We ran AM05 on cubic perovskite strontium metagermanate and found that its lattice parameter along the a axis is 3.806 Å.

We ran r2SCAN+rVV10 on Tl2CeP2S7 (space group P21/c) and found that its atomic volume is 25.1 A^3/atom. Measurements on it find a volume of 25.06 Å³/atom (175 K, diffraction).

We ran evGW0 on cristobalite-type BPO4 (space group I-4) (on the r2SCAN structure) and found that its calculated bandgap is 11.64 eV.

We ran r2SCAN+rVV10 on B2 ruthenium monoaluminide (space group No. 221) and found that its cohesive energy (Ec) is 5.92 eV per atom.